Computed values

AlVSe4 [I-4, #82] was studied in PET-OMat-S (machine-learned potential), where its Hill-averaged shear modulus G_H equals 9.97 GPa, its Young's modulus (Voigt–Reuss–Hill average) equals 24.20 GPa, its C11 equals 24.45 GPa, its C12 equals 2.71 GPa, its C13 equals 11.21 GPa and its C33 equals 33.91 GPa.
In2AlN2As [Imm2, #44] was studied in MACE-MPA-0 (machine-learned potential), where its Hill-averaged shear modulus G_H equals 36.16 GPa, its Young's modulus (Voigt–Reuss–Hill average) equals 96.85 GPa, its ν_H equals 0.339, its estimated Vickers hardness (empirical correlation) equals 5.461 GPa, its longitudinal wave velocity of the polycrystalline aggregate equals 5.117 km/s and its polycrystalline shear wave velocity equals 2.525 km/s.
Au3Ag [Pm-3m, #221] (in the unit cell of Au3Zn) was studied in PBEsol, where its Hill-averaged shear modulus G_H equals 37.66 GPa, its Young's modulus (Voigt–Reuss–Hill average) equals 106.2 GPa, its C11 equals 225.1 GPa, its C12 equals 183.2 GPa, its C44 equals 55.78 GPa and its ν_H equals 0.410.
Within PBE, wurtzite InP is found to have a Hill-averaged shear modulus G_H of 31.06 GPa, a Young's modulus (Voigt–Reuss–Hill average) of 79.38 GPa, a C11 of 104.5 GPa, a C12 of 42.29 GPa and a C13 of 30.54 GPa. Experimentally, InP (F-43m) has a shear modulus of 34 GPa and a Young's modulus of 89 GPa.
B1 PbTe was studied in PBEsol, where its Hill-averaged shear modulus G_H equals 27.35 GPa, its Young's modulus (Voigt–Reuss–Hill average) equals 68.21 GPa, its C11 equals 126.0 GPa, its C12 equals 4.50 GPa and its C44 equals 14.96 GPa. In experiments on PbTe (Fm-3m), the shear modulus is 21.1 GPa (300 K, from measured sound speeds, ultrasonic pulse-echo), the Young's modulus is 58 GPa, the C11 is 107.95 GPa (single crystal, 303.2 K), the C12 is 7.64 GPa (single crystal, 303.2 K) and the C44 is 13 GPa (302 K, ultrasonic pulse-echo).
Within SevenNet-0 (machine-learned potential), Sr2NbZrO6 [P4/mmm, #123] is found to have a Hill-averaged shear modulus G_H of 71.49 GPa and a Young's modulus (Voigt–Reuss–Hill average) of 186.2 GPa.
C [Fd-3m, #227] was studied in PBEsol, where its Hill-averaged shear modulus G_H equals 529.7 GPa, its Young's modulus (Voigt–Reuss–Hill average) equals 1144 GPa, its C11 equals 1075 GPa, its C12 equals 142.8 GPa and its C44 equals 576.7 GPa. As measured, it has a shear modulus of 532.6 GPa (diamond, single crystal, GHz-ultrasonic interferometry), a Young's modulus of 1200 GPa (diamond, natural diamond), a C11 of 1076 GPa (diamond, single crystal, 298 K, adiabatic), a C12 of 125.2 GPa (diamond) and a C44 of 578 GPa (single crystal, 300 K).
Within PW91, Ag2Se [Fm-3m, #225] is found to have a Hill-averaged shear modulus G_H of 4.27 GPa, a Young's modulus (Voigt–Reuss–Hill average) of 12.53 GPa, a C11 of 64.73 GPa, a C12 of 59.05 GPa, a C44 of 5.62 GPa and a ν_H of 0.466.
Co3PtPdNi [Pmm2] was studied in PET-OMat-S (machine-learned potential), where its Hill-averaged shear modulus G_H equals 88.91 GPa, its Young's modulus (Voigt–Reuss–Hill average) equals 223.5 GPa, its ν_H equals 0.257, its longitudinal wave velocity of the polycrystalline aggregate equals 4.792 km/s, its polycrystalline shear wave velocity equals 2.741 km/s and its Debye temperature from elastic constants equals 390.1 K.
Zn2Cd2O3S [P4/mmm, #123] was studied in MACE-MPA-0 (machine-learned potential), where its Hill-averaged shear modulus G_H equals 37.20 GPa, its Young's modulus (Voigt–Reuss–Hill average) equals 99.26 GPa, its C11 equals 189.0 GPa, its C12 equals 71.21 GPa, its C13 equals 65.44 GPa and its C33 equals 130.8 GPa.
Within SevenNet-l3i5 (machine-learned potential), V2MnNi [P4/mmm, #123] is found to have a Hill-averaged shear modulus G_H of 46.60 GPa, a Young's modulus (Voigt–Reuss–Hill average) of 127.8 GPa, a C11 of 250.3 GPa, a C12 of 181.2 GPa, a C13 of 133.4 GPa and a C33 of 167.9 GPa.
Within PBEsol+D3(BJ), WZ InAs is found to have a Hill-averaged shear modulus G_H of 25.46 GPa, a Young's modulus (Voigt–Reuss–Hill average) of 66.86 GPa, a C11 of 95.97 GPa, a C12 of 45.97 GPa, a C13 of 34.84 GPa and a C33 of 113.3 GPa. In the lab, InAs (F-43m) shows a shear modulus of 29.5 GPa (isotropic average of measured elastic constants) and a Young's modulus of 76 GPa (polycrystal).
Within PBEsol, rocksalt GeS [Fm-3m, #225] is found to have a Hill-averaged shear modulus G_H of 53.68 GPa, a Young's modulus (Voigt–Reuss–Hill average) of 129.2 GPa, a C11 of 199.4 GPa, a C12 of 8.94 GPa and a C44 of 35.84 GPa.
Ag3Cu3Al2 [R-3m, #166] was studied in PET-OMat-S (machine-learned potential), where its Hill-averaged shear modulus G_H equals 26.34 GPa, its Young's modulus (Voigt–Reuss–Hill average) equals 73.16 GPa, its C11 equals 180.9 GPa, its C12 equals 82.15 GPa, its C13 equals 67.23 GPa and its C33 equals 191.2 GPa.
Within r2SCAN+rVV10, cubic perovskite SrTiO3 is found to have a Hill-averaged shear modulus G_H of 125.2 GPa, a Young's modulus (Voigt–Reuss–Hill average) of 309.0 GPa, a C11 of 363.7 GPa, a C12 of 109.2 GPa and a C44 of 123.8 GPa. In the lab, it shows a shear modulus of 117 GPa (cubic perovskite), a Young's modulus of 267 GPa, a C11 of 316 GPa (cubic perovskite), a C12 of 105 GPa (cubic) and a C44 of 124 GPa (cubic perovskite, 298 K).
Hg4SeTe3 [P-4m2] was studied in MACE-MPA-0 (machine-learned potential), where its Hill-averaged shear modulus G_H equals 14.00 GPa, its Young's modulus (Voigt–Reuss–Hill average) equals 37.32 GPa, its C11 equals 61.09 GPa, its C12 equals 19.30 GPa, its C13 equals 31.93 GPa and its C33 equals 46.79 GPa.
Within MACE-MPA-0 (machine-learned potential), ordered NiGe0.25Si0.75 [Pm, #6] is found to have a Hill-averaged shear modulus G_H of 70.30 GPa and a Young's modulus (Voigt–Reuss–Hill average) of 183.5 GPa.
WO3 [Pm-3m] was studied in rev-vdW-DF2, where its Hill-averaged shear modulus G_H equals 131.0 GPa, its Young's modulus (Voigt–Reuss–Hill average) equals 332.5 GPa, its energy relative to the P4/nmm phase equals 22.78 meV per atom, its ν_H equals 0.269 and its longitudinal wave velocity of the polycrystalline aggregate equals 7.686 km/s.
Within WC, ordered Sc0.5In0.5N [R-3m, #166] is found to have a Hill-averaged shear modulus G_H of 108.7 GPa, a Young's modulus (Voigt–Reuss–Hill average) of 273.7 GPa, a C11 of 375.8 GPa, a C12 of 106.8 GPa and a C13 of 96.90 GPa.
Within PET-OMat-S (machine-learned potential), Fe2Pt3Co3 [P-4m2, #115] is found to have a Hill-averaged shear modulus G_H of 86.44 GPa, a Young's modulus (Voigt–Reuss–Hill average) of 140.3 GPa, a C11 of 86.55 GPa, a C12 of -6.13 GPa, a C13 of 4.60 GPa and a C33 of 138.0 GPa.
CrNbHfN3 [P3m1] was studied in PET-OMat-S (machine-learned potential) (remark: not the ground state), where its Hill-averaged shear modulus G_H equals 109.8 GPa, its Young's modulus (Voigt–Reuss–Hill average) equals 283.9 GPa, its C11 equals 408.9 GPa, its C12 equals 185.6 GPa, its C13 equals 151.6 GPa and its C33 equals 300.2 GPa.
Ba2PbSnO6 [Fm-3m, #225] was studied in PBE (remark: doubtful), where its Hill-averaged shear modulus G_H equals 73.09 GPa, its Young's modulus (Voigt–Reuss–Hill average) equals 180.5 GPa, its C11 equals 218.9 GPa, its C12 equals 60.73 GPa, its C44 equals 69.33 GPa and its ν_H equals 0.235.
Within PET-OMat-S (machine-learned potential), PbTiCSn [P3m1, #156] is found to have a Hill-averaged shear modulus G_H of 28.46 GPa, a Young's modulus (Voigt–Reuss–Hill average) of 74.48 GPa, a C11 of 107.5 GPa, a C12 of 43.60 GPa, a C13 of 39.95 GPa and a C33 of 121.8 GPa.
Cu2AlGaO4 [P-3m1, #164] was studied in r2SCAN, where its Hill-averaged shear modulus G_H equals 76.29 GPa, its Young's modulus (Voigt–Reuss–Hill average) equals 200.7 GPa, its C11 equals 286.0 GPa, its C12 equals 88.27 GPa and its C13 equals 100.4 GPa.
Within PET-OMat-S (machine-learned potential), Au3CuSn4 [P2/m, #10] is found to have a Hill-averaged shear modulus G_H of 22.93 GPa and a Young's modulus (Voigt–Reuss–Hill average) of 62.12 GPa.
InGaO3 [R3c] was studied in PBEsol, where its Hill-averaged shear modulus G_H equals 75.58 GPa, its Young's modulus (Voigt–Reuss–Hill average) equals 198.4 GPa, its C11 equals 325.3 GPa, its C12 equals 158.8 GPa and its C13 equals 104.5 GPa.
TaW2Mo2 [Cm] was studied in PET-MAD-S 1.6 (machine-learned potential), where its Hill-averaged shear modulus G_H equals 100.4 GPa, its Young's modulus (Voigt–Reuss–Hill average) equals 258.7 GPa, its ν_H equals 0.288, its longitudinal wave velocity of the polycrystalline aggregate equals 4.715 km/s, its polycrystalline shear wave velocity equals 2.573 km/s and its Debye temperature from elastic constants equals 337.6 K.
TaW [Pm-3m] was studied in PET-OMat-S (machine-learned potential), where its Hill-averaged shear modulus G_H equals 65.90 GPa, its Young's modulus (Voigt–Reuss–Hill average) equals 180.9 GPa, its C11 equals 336.5 GPa, its C12 equals 186.3 GPa, its C44 equals 60.38 GPa and its ν_H equals 0.372.
Within PET-MAD-S 1.6 (machine-learned potential), Al3As2Sb [I-4m2] is found to have a Hill-averaged shear modulus G_H of 35.22 GPa, a Young's modulus (Voigt–Reuss–Hill average) of 88.64 GPa, a C11 of 113.1 GPa, a C12 of 24.41 GPa, a C13 of 45.53 GPa and a C33 of 93.23 GPa.
Hf2Ge2PI [P4mm, #99] (in the unit cell of Hf2Si2PI) was studied in PET-OMat-S (machine-learned potential), where its Hill-averaged shear modulus G_H equals 54.86 GPa, its Young's modulus (Voigt–Reuss–Hill average) equals 137.8 GPa, its C11 equals 209.1 GPa, its C12 equals 82.21 GPa, its C13 equals 67.72 GPa and its C33 equals 87.44 GPa.
Co2NI [P3m1, #156] was studied in PET-OMat-S (machine-learned potential), where its Hill-averaged shear modulus G_H equals 25.12 GPa, its Young's modulus (Voigt–Reuss–Hill average) equals 66.80 GPa, its C11 equals 119.8 GPa, its C12 equals 60.50 GPa, its C13 equals 46.88 GPa and its C33 equals 70.13 GPa.
Within GFN1-xTB (tight binding), W [Im-3m] is found to have a Hill-averaged shear modulus G_H of 142.2 GPa, a Young's modulus (Voigt–Reuss–Hill average) of 365.6 GPa, a C11 of 429.1 GPa, a C12 of 212.6 GPa, a C44 of 170.6 GPa and a ν_H of 0.286. In experiments on W (Im-3m), the shear modulus is 160.6 GPa (293 K), the Young's modulus is 407 GPa (bcc, 298 K), the C11 is 501 GPa (cubic, single crystal, 293 K), the C12 is 200 GPa (single crystal, 298 K), the C44 is 160.8 GPa (295 K, ultrasonic interferometry) and the Poisson's ratio is 0.28 (polycrystal, 295 K).